* ordered Zr0.5Ti0.5Si2 (C2/m, no. 12): MACE-MPA-0 (machine-learned potential) ΔE_f -0.59 eV atom⁻¹
* Al2Ga2PAs3 (Cm): SevenNet-0 (machine-learned potential) ΔE_f -0.45 eV atom⁻¹
* CsHgMoS4 (F-43m): r2SCAN ΔE_f -0.46 eV atom⁻¹
* Li2AuNbO4 (P-6m2, no. 187): PBEsol ΔE_f -1.57 eV atom⁻¹
* KHfAsCl2 (P-6m2, no. 187): r2SCAN (remark: doubtful: it includes the strain energy of another functional's geometry) ΔE_f -1.56 eV atom⁻¹
* M-YTaO4 (C2/c): MS2 (remark: doubtful: it includes the strain energy of another functional's geometry) ΔE_f -3.43 eV atom⁻¹; vs experiment: formation enthalpy = -2067 kJ/mol (powder, 298 K, oxide melt solution calorimetry)
* RuSnS4 (Cmmm): PET-OMat-S (machine-learned potential) ΔE_f -0.15 eV atom⁻¹
* ordered Si0.25Ge0.75 (R3m, no. 160): PBEsol ΔE_f 0.01 eV atom⁻¹
* Cd2ZnF6 (Immm, no. 71): LDA ΔE_f -2.50 eV atom⁻¹
* InGa2As3 (P3m1, no. 156): PET-OMat-S (machine-learned potential) ΔE_f -0.27 eV atom⁻¹
* TbNi5Sn (P6_3/mmc, no. 194): PBE ΔE_f -0.37 eV atom⁻¹
* Nb2W2SSe7 (P3m1, no. 156): PBE (remark: doubtful: it includes the strain energy of another functional's geometry) ΔE_f -0.70 eV atom⁻¹
* HfRhGe (P-62m): SevenNet-0 (machine-learned potential) ΔE_f -0.89 eV atom⁻¹
* Ca2TiSiO6 (P4/mmm): SevenNet-l3i5 (machine-learned potential) ΔE_f -2.96 eV atom⁻¹
* CoNi2Al6 (P-3m1, no. 164): PBE ΔE_f -0.40 eV atom⁻¹
* PrSbTe (P4/nmm, no. 129): MACE-MPA-0 (machine-learned potential) ΔE_f -1.20 eV atom⁻¹